Computed values

* GaTaO₄ in No. 216: WC (remark: doubtful) directional harmonic mean hole mass ⟨1/m_h*⟩⁻¹ 3.310 m₀
* ZnO in F-43m, +2.4% uniaxial strain along [001]: PET-OMAD-S (machine-learned potential) atomic volume 12 Å³/atom; vs expt.: unstrained ZnO (P63mc): volume 11.90 Å³/atom (293 K, diffraction)